compound, space group, case, method, remark, result, measured
BiGa2N3, P3m1, -, MACE-MPA-0+D3(BJ) (machine-learned potential), -, elastic stiffness c44 12.68 GPa; Voigt-Reuss-Hill Poisson ratio ν_VRH 0.369, -
In6P5As, P3m1, -, SevenNet-0 (machine-learned potential), -, elastic stiffness c44 25.86 GPa, -
Sc2V2PtCu, P4/mmm, -, PET-OMat-S (machine-learned potential), -, elastic stiffness c44 62.09 GPa; Voigt-Reuss-Hill Poisson ratio ν_VRH 0.347; longitudinal sound velocity v_l (polycrystalline) 4.334 km/s; transverse acoustic velocity v_T in polycrystalline form 2.098 km/s; Debye temperature from elastic constants 274.5 K, -
body-centered cubic tantalum metal, -, -, r2SCAN meta-GGA, -, elastic stiffness c44 74.28 GPa; Voigt-Reuss-Hill Poisson ratio ν_VRH 0.357; longitudinal sound velocity v_l (polycrystalline) 4.160 km/s; transverse acoustic velocity v_T in polycrystalline form 1.962 km/s; Debye temperature from elastic constants 250.4 K, "C44 = 82.5 GPa (single crystal), Poisson's ratio = 0.351 (bcc), longitudinal speed of sound = 4.16 km/s, transverse speed of sound = 2.03 km/s, Debye temperature = 246 K"
Ge9Si5, R3m, -, Tersoff (force field), -, elastic stiffness c44 51.18 GPa; Voigt-Reuss-Hill Poisson ratio ν_VRH 0.222; empirical Vickers hardness estimate 8.584 GPa; longitudinal sound velocity v_l (polycrystalline) 6.044 km/s; transverse acoustic velocity v_T in polycrystalline form 3.615 km/s; Debye temperature from elastic constants 427.3 K, -
CdZnSi2O6, R3, -, MACE-MPA-0 (machine-learned potential), -, elastic stiffness c44 26.70 GPa; Voigt-Reuss-Hill Poisson ratio ν_VRH 0.278; longitudinal sound velocity v_l (polycrystalline) 5.906 km/s; transverse acoustic velocity v_T in polycrystalline form 3.276 km/s; Debye temperature from elastic constants 492.7 K, -
titanium monocarbide, Fm-3m, on the lattice of HfC, AM05, -, elastic stiffness c44 133.7 GPa; Voigt-Reuss-Hill Poisson ratio ν_VRH 0.127; longitudinal sound velocity v_l (polycrystalline) 7.558 km/s; transverse acoustic velocity v_T in polycrystalline form 4.939 km/s; Debye temperature from elastic constants 700.9 K, "unstrained TiC (cubic, Fm-3m): Poisson's ratio = 0.199 (polycrystal, 293 K)"
titanium mononitride, Fm-3m, on the lattice of ZrN, DFT (PBE), -, elastic stiffness c44 125.5 GPa; Voigt-Reuss-Hill Poisson ratio ν_VRH 0.147; longitudinal sound velocity v_l (polycrystalline) 6.659 km/s; transverse acoustic velocity v_T in polycrystalline form 4.283 km/s; Debye temperature from elastic constants 609.8 K, "unstrained TiN (B1, Fm-3m): Debye temperature = 636 K (calorimetric, computed per mole of metal atoms only, low-temperature specific heat); unstrained TiN (cubic, Fm-3m): Poisson's ratio = 0.19"
ZrSe2, P-3m1, -, PBE+D3(BJ), -, elastic stiffness c44 15.38 GPa, -
CuAu-ordered InGaSb2, P-4m2, -, r2SCAN meta-GGA, doubtful, elastic stiffness c44 32.36 GPa; Voigt-Reuss-Hill Poisson ratio ν_VRH 0.262; empirical Vickers hardness estimate 3.804 GPa; longitudinal sound velocity v_l (polycrystalline) 3.747 km/s; transverse acoustic velocity v_T in polycrystalline form 2.129 km/s; Debye temperature from elastic constants 222.0 K, -
MoPb2, P6222, -, PET-OMat-S (machine-learned potential), -, elastic stiffness c44 39.44 GPa; Voigt-Reuss-Hill Poisson ratio ν_VRH 0.337; longitudinal sound velocity v_l (polycrystalline) 3.311 km/s; transverse acoustic velocity v_T in polycrystalline form 1.643 km/s; Debye temperature from elastic constants 194.3 K, -
L12 NbZn3, Pm-3m, -, r2SCAN meta-GGA, -, elastic stiffness c44 97.36 GPa; Voigt-Reuss-Hill Poisson ratio ν_VRH 0.254; longitudinal sound velocity v_l (polycrystalline) 5.471 km/s; transverse acoustic velocity v_T in polycrystalline form 3.143 km/s; Debye temperature from elastic constants 422.6 K, -
Ti2Pt2SiGe, P-4m2, -, PET-OMAD-S (machine-learned potential), -, elastic stiffness c44 81.89 GPa; Voigt-Reuss-Hill Poisson ratio ν_VRH 0.327; longitudinal sound velocity v_l (polycrystalline) 5.099 km/s; transverse acoustic velocity v_T in polycrystalline form 2.584 km/s; Debye temperature from elastic constants 335.9 K, -
wurtzite gallium(III) arsenide, -, -, PET-OMat-S (machine-learned potential), -, elastic stiffness c44 31.94 GPa; Voigt-Reuss-Hill Poisson ratio ν_VRH 0.231; empirical Vickers hardness estimate 5.720 GPa; longitudinal sound velocity v_l (polycrystalline) 4.635 km/s; transverse acoustic velocity v_T in polycrystalline form 2.741 km/s; Debye temperature from elastic constants 314.2 K, "GaAs (F-43m): Poisson's ratio = 0.24, Knoop hardness = 750 kgf/mm² (300 K), longitudinal speed of sound = 5.24 km/s, transverse speed of sound = 3.35 km/s (300 K); GaAs (zincblende, F-43m): Debye temperature = 340 K"
Hf3Si3N8, R-3m, -, PET-MAD-S 1.6+D3(BJ) (machine-learned potential), -, elastic stiffness c44 79.49 GPa; Voigt-Reuss-Hill Poisson ratio ν_VRH 0.339; longitudinal sound velocity v_l (polycrystalline) 6.607 km/s; transverse acoustic velocity v_T in polycrystalline form 3.260 km/s; Debye temperature from elastic constants 496.2 K, -
bcc tungsten, -, -, DFT (PBEsol), -, elastic stiffness c44 152.0 GPa; Voigt-Reuss-Hill Poisson ratio ν_VRH 0.290; longitudinal sound velocity v_l (polycrystalline) 5.243 km/s; transverse acoustic velocity v_T in polycrystalline form 2.853 km/s; Debye temperature from elastic constants 378.3 K, "C44 = 151 GPa (bcc, single crystal, 298 K), Poisson's ratio = 0.284 (bcc), longitudinal speed of sound = 5.22 km/s (polycrystal, 295 K), transverse speed of sound = 2887 m/s, or 2.887 km/s (293 K), Debye temperature = 388 K (bcc, 0 K, calorimetric)"
InGa5P6, P3m1, -, GFN1-xTB (tight binding), -, elastic stiffness c44 30.35 GPa, -
rock-salt scandium monosulfide, Fm-3m, -, DFT (PBE), -, elastic stiffness c44 33.11 GPa; Voigt-Reuss-Hill Poisson ratio ν_VRH 0.275; longitudinal sound velocity v_l (polycrystalline) 6.904 km/s; transverse acoustic velocity v_T in polycrystalline form 3.848 km/s; Debye temperature from elastic constants 488.6 K, -
Ga6PAs2Sb3, P3m1, -, PET-OMat-S (machine-learned potential), -, elastic stiffness c44 28.96 GPa; Voigt-Reuss-Hill Poisson ratio ν_VRH 0.246; empirical Vickers hardness estimate 4.765 GPa; longitudinal sound velocity v_l (polycrystalline) 4.298 km/s; transverse acoustic velocity v_T in polycrystalline form 2.496 km/s; Debye temperature from elastic constants 277.1 K, -
TlAl2P3, I-4m2, -, PET-OMat-S (machine-learned potential), -, elastic stiffness c44 49.97 GPa; Voigt-Reuss-Hill Poisson ratio ν_VRH 0.270; longitudinal sound velocity v_l (polycrystalline) 5.298 km/s; transverse acoustic velocity v_T in polycrystalline form 2.972 km/s; Debye temperature from elastic constants 346.2 K, -
rock-salt vanadium monocarbide, Fm-3m, on the lattice of VN, DFT (PBE), -, elastic stiffness c44 199.7 GPa; Voigt-Reuss-Hill Poisson ratio ν_VRH 0.224; longitudinal sound velocity v_l (polycrystalline) 10.44 km/s; transverse acoustic velocity v_T in polycrystalline form 6.221 km/s; Debye temperature from elastic constants 995.1 K, "unstrained VC (cubic, Fm-3m): Poisson's ratio = 0.22"
In2GaAlSe6, P-6m2, -, MACE-MPA-0 (machine-learned potential), -, elastic stiffness c44 22.46 GPa; Voigt-Reuss-Hill Poisson ratio ν_VRH 0.391; longitudinal sound velocity v_l (polycrystalline) 3.793 km/s; transverse acoustic velocity v_T in polycrystalline form 1.606 km/s; Debye temperature from elastic constants 184.3 K, -
Nb2CO, R-3m, -, SevenNet-l3i5 (machine-learned potential), -, elastic stiffness c44 16.43 GPa; Voigt-Reuss-Hill Poisson ratio ν_VRH 0.411; longitudinal sound velocity v_l (polycrystalline) 5.009 km/s; transverse acoustic velocity v_T in polycrystalline form 1.949 km/s; Debye temperature from elastic constants 290.7 K, -
MgCo7O8, P3m1, -, SevenNet-0 (machine-learned potential), not the ground state, elastic stiffness c44 22.63 GPa; Voigt-Reuss-Hill Poisson ratio ν_VRH 0.390; longitudinal sound velocity v_l (polycrystalline) 5.297 km/s; transverse acoustic velocity v_T in polycrystalline form 2.252 km/s; Debye temperature from elastic constants 328.9 K, -